crystal & symmetry & system & method & result & measured \\
\hline
Pb$_{3}$Sn$_{2}$S$_{5}$ & C2/m & - & r2SCAN & unit cell dimension a 13.87 Å; cell length b 4.180 Å; c-axis lattice parameter 10.24 Å & - \\
beta-copper mercury iodide & - & - & PBE & unit cell dimension a 6.183 Å; c-axis lattice parameter 12.93 Å; density ρ 5.613 g/cm3; ⟨d$_{NN}$⟩ 2.684 Å; shortest interatomic distance 2.648 Å & a = 6.07, c = 12.15 Å (powder), density = 6.116 g/cm³ (tetragonal (red)) \\
B1 indium(III) phosphide & - & Sn replacing In, 1-in-16 replacement & r2SCAN & unit cell dimension a 5.496 Å; ⟨d$_{NN}$⟩ (dopant site, 6-fold coordination) 2.719 Å; ΔV$_{atom}$/V$_{atom}$ 0.101 % & - \\
InScAlN$_{3}$ & P3m1 & O replacing N (next to 3 In and 3 Sc), with 8.33% oxygen & r2SCAN & unit cell dimension a 3.118 Å; c-axis lattice parameter 7.700 Å; ⟨d$_{NN}$⟩ (dopant site, 6-fold coordination) 2.287 Å; ΔV$_{atom}$/V$_{atom}$ -0.016 % & - \\
Nb$_{2}$Si$_{3}$C$_{5}$ & Cm & - & r2SCAN & unit cell dimension a 5.642 Å; cell length b 16.09 Å; c-axis lattice parameter 3.160 Å & - \\
HfSnS$_{4}$ & Imma & - & r2SCAN & unit cell dimension a 7.295 Å; cell length b 7.346 Å; c-axis lattice parameter 10.51 Å; density ρ 5.019 g/cm3; ⟨d$_{NN}$⟩ 2.550 Å; shortest interatomic distance 2.541 Å & - \\
hexagonal diamond silicon & - & - & PBE & unit cell dimension a 3.856 Å; c-axis lattice parameter 6.371 Å; density ρ 2.275 g/cm3; ⟨d$_{NN}$⟩ 2.366 Å; mean bond length at the Si site for 4-fold coordination 2.370 Å & a = 3.8, c = 6.28 Å (δ, hP4, metastable, decompressed from β-Si); Si (diamond cubic, Fd-3m): density = 2329 kg/m³ (298 K) \\
Ga$_{8}$Te$_{3}$Se$_{4}$S & P3m1 & - & PBE+D3(BJ) & unit cell dimension a 3.881 Å; c-axis lattice parameter 32.09 Å & - \\
FeNi$_{2}$Zn & Pmmm & - & PBEsol & unit cell dimension a 2.546 Å; cell length b 3.397 Å; c-axis lattice parameter 5.174 Å; density ρ 8.856 g/cm3; ⟨d$_{NN}$⟩ 2.476 Å; shortest interatomic distance 2.466 Å & - \\
Nb3B2 & P4/mbm & C substituting for B, 1 in 12 & r2SCAN & unit cell dimension a 6.187 Å; c-axis lattice parameter 3.293 Å; avg. dopant–NN distance 1.786 Å; ΔV$_{atom}$/V$_{atom}$ -0.557 % & - \\
Y2ZnSe4 & Fd-3m & - & PBE & unit cell dimension a 11.52 Å; density ρ 4.863 g/cm3; ⟨d$_{NN}$⟩ 2.622 Å; mean bond length at the Zn site for 4-fold coordination 2.527 Å & - \\
Al$_{3}$GaN$_{4}$ & Pm-3m & Mg replacing Ga, 1-in-4 replacement & PBEsol & unit cell dimension a 4.098 Å; ⟨d$_{NN}$⟩ (dopant site, 6-fold coordination) 2.087 Å; ΔV$_{atom}$/V$_{atom}$ 0.249 % & - \\